First-principles data

r2SCAN gives Y3RhSi3 in No. 12 a volume per atom of 20.2 Å^3/atom. r2SCAN predicts that K4Sr(CN2)3 in No. 229 has a volume per atom of 16.8 Å^3/atom. r2SCAN gives Ir2ZrAl in No. 139 a volume per atom of 15.8 Å^3/atom. r2SCAN+rVV10 predicts that C12H12CdO6 in No. 15 has a volume per atom of 9.4 Å^3/atom. r2SCAN+rVV10 predicts that RbPbGaTe3 in No. 63 has a volume per atom of 36.0 Å^3/atom. r2SCAN+U predicts that BiFeO4 in Cmmm has a volume per atom of 12.1 Å^3/atom. r2SCAN gives rhombohedral KIO3 in R3m a volume per atom of 17.9 Å^3/atom. In the lab, KIO3 (P1) shows a volume of 17.78 Å³/atom (diffraction). r2SCAN predicts that Au2PbP2 in No. 63 has a volume per atom of 21.2 Å^3/atom. Measurements on it find a volume of 20.64 Å³/atom (diffraction). r2SCAN predicts that SrFeAl9 in P63/mmc has a volume per atom of 17.9 Å^3/atom. r2SCAN+rVV10 predicts that Sn4GeSe6 in No. 9 has a volume per atom of 30.5 Å^3/atom. r2SCAN predicts that BaRhNpS3 in P21/m has a volume per atom of 25.3 Å^3/atom. r2SCAN+rVV10 predicts that Cs6Au2I2Br in No. 12 has a volume per atom of 55.2 Å^3/atom. r2SCAN gives Sr3In4Sn4 in Immm a volume per atom of 30.9 Å^3/atom. r2SCAN gives Ag7Te2S2 in C2/m a volume per atom of 23.1 Å^3/atom. r2SCAN gives Na3Mn2PuS6 in C2/m a volume per atom of 20.3 Å^3/atom. r2SCAN+rVV10 predicts that Li2YAcTe4 in No. 10 has a volume per atom of 31.1 Å^3/atom. r2SCAN gives Au4In in No. 14 a volume per atom of 20.3 Å^3/atom. r2SCAN predicts that Fe2MnGa in Immm has a volume per atom of 12.8 Å^3/atom. r2SCAN predicts that UPt5 in F-43m has a volume per atom of 17.4 Å^3/atom. r2SCAN gives Ta2RuPtSn2 in No. 122 a volume per atom of 19.9 Å^3/atom. r2SCAN+rVV10 predicts that C19H16N2O2 in P-1 has a volume per atom of 9.3 Å^3/atom. r2SCAN+rVV10 gives Bi3PSe3 in No. 11 a volume per atom of 29.1 Å^3/atom. r2SCAN gives CaZrS3 in Pnma a volume per atom of 20.9 Å^3/atom. r2SCAN predicts that Ca2PdPt3As4 in No. 115 has a volume per atom of 19.2 Å^3/atom.